Calculated properties

Formula	Space group	System	Method	Result	observed
PbSnSr2Si	#6	(010) biaxial strain, ε∥ = +2.4%, ε⊥ = 0	WC	theoretical band gap 0.00 eV	-
SeO2	C2/c	-	PBEsol+D3(BJ)	atomic volume 14.6 Å³/atom	SeO2 (P42/mbc): volume 14.58 Å³/atom (139 K, diffraction)